Computed values

Calculations on a neutral Ga vacancy in ordered In0.25Ga0.25Al0.5N (P-42m) (32-site supercell) with DFT (r2SCAN) yield a mean outward relaxation of the nearest neighbours around the defect of 0.266 Å and a maximum host-atom displacement of 0.279 Å.
Calculations on InGaPSb (Cm) with DFT-PBEsol yield a formation energy from the elements of -0.11 eV atom⁻¹.
Calculations on anti-CdI2-type Ag2F with DFT-PBE yield a near-Fermi-level density of states (DOS, window half-width ≈ 0.2 eV) of 0.119 states/eV per atom.
Calculations on Ca3Ag3SbPAs (P-6) with PBE0 (remark: doubtful: it includes the strain energy of another functional's geometry) yield an alloy formation enthalpy from the P31m parent compounds Ca3Ag3P2As and Ca3Ag3Sb2As of 11.46 meV per atom.
Calculations on an In substitutional on Zn (site 2 of 2) in ordered Mg0.25Zn0.75O (I-42m) (1 out of 12) with DFT (r2SCAN) (remark: doubtful: it includes the strain energy of another functional's geometry) yield a substitutional energy of 1.17 eV.
With DFT-PBEsol, we obtain for CaNi2Si (P63/mmc) a volume of 16.4 A^3/atom. Measurements on it find a volume of 17.16 Å³/atom (diffraction).
With r2SCAN+SOC, we obtain for the (111) L12 TiPt3 surface (Pm-3m) (d_slab = 13.5 Å) an electron work function of 5.30 eV. As measured, it has a work function of 5.02 eV (single crystal, (111) face, ultraviolet photoelectron spectroscopy).
Calculations on ordered AlP0.2As0.6Sb0.2 (R3m) with PET-MAD-S 1.6 (machine-learned potential) yield a formation energy from the elements of -0.53 eV atom⁻¹.
With DFT (r2SCAN), we obtain for WMoS4 (P-6m2) (under -3% of biaxial strain in the (0001) plane) a theoretical largest spacing between adjacent energy levels near the Fermi level of 0.997 eV and a theoretical electronic gap between occupied and empty levels of 0.997 eV. Experimentally, unstrained WMoS4 (alloy, P63/mmc) has a band gap of 1.4 eV (photoluminescence at ambient conditions).
Calculations on a (100) film of AgCuIn4 (about 10 Å thick) with PW91 (remark: doubtful) yield a near-Fermi-level density of states (DOS, window half-width ≈ 0.2 eV) of 0.490 states/eV per atom.
Calculations on TaSiC2 (P63mc) with PET-MAD-S 1.6 (machine-learned potential) yield a G_Hill of 93.31 GPa, a Hill-averaged Young's modulus of 243.3 GPa, a c11 of 352.4 GPa, a c12 of 94.56 GPa, a c13 of 161.1 GPa and a c33 of 323.7 GPa.
Calculations on the (010) ordered Sn0.5Si0.5O2 surface (Cmmm) (d_slab = 15.9 Å) with DFT (LDA) yield an E_vac − E_VBM of 7.42 eV.
With PET-MAD-S 1.6 (machine-learned potential), we obtain for fcc Sc a bulk elastic modulus of 45 GPa. Experiment gives Sc (hexagonal, P63/mmc) a bulk modulus of 56.6 GPa.
Calculations on the (001) rock-salt RbF surface (d_slab = 17.2 Å) with PBE+D3(BJ) yield a theoretical smallest valence-to-conduction band gap at the same k-point of 4.882 eV. Experiment gives bulk RbF (NaCl structure, Fm-3m) a band gap of 10.3 eV.
Calculations on the (010) surface of YNbO4 (P2/c) (10.8 Å film) with PBE0@PBE yield a theoretical VBM–CBM gap of 5.94 eV. Measurements on bulk YNbO4 (C2/c) find a band gap of 4.4 eV (transmittance).
Calculations on the (010) LiSr2Ge3 surface (Pnnm) (d_slab = 17.6 Å) with DFT (r2SCAN) yield a near-Fermi-level density of states (DOS, window half-width ≈ 0.2 eV) of 0.178 states/eV per atom.
Calculations on the (11-20) InGaAlAs3 surface (P3m1) (d_slab = 8.2 Å) with DFT-PBEsol yield an E_vac − E_VBM of 5.12 eV.
Calculations on a neutral N interstitial in GeSi2N4 (Imma) (28-atom cell, from the pure elements) with DFT-PBE yield a defect formation energy of 5.14 eV.
Calculations on MgSnCdZnO4 (Pmmm) with PBE+U yield a theoretical VBM–CBM gap of 0.00 eV.
Calculations on the neutral W self-interstitial in K2PtCl6-type Rb2WCl6 (36-site supercell) with r2SCAN+SOC (remark: doubtful: the average over energy may be far from the value at the Fermi level itself, and can even change the other way) yield a near-Fermi-level density of states (DOS, window half-width ≈ 0.4 eV) of 0.600 states/eV per atom.
Calculations on MnFeCo (I4mm) with DFT (r2SCAN) yield a net magnetic moment μ of 2.36 μB/atom.
With PET-OMat-S (machine-learned potential), we obtain for the (001) MnFeGe2 surface (P21) (d_slab = 9.4 Å) an E_surf of 1.40 J/m².
Calculations on a Be substitutional on Al in ordered In0.5Al0.5P0.5Sb0.5 (R3m) (14.3% Be doping) with DFT-PBEsol yield a theoretical electronic gap between occupied and empty levels of 0.000 eV.
With HSE06@PBE, we obtain for a sheet of MgZnBr4 (C2/m) (2 layers) a theoretical VBM–CBM gap of 4.67 eV.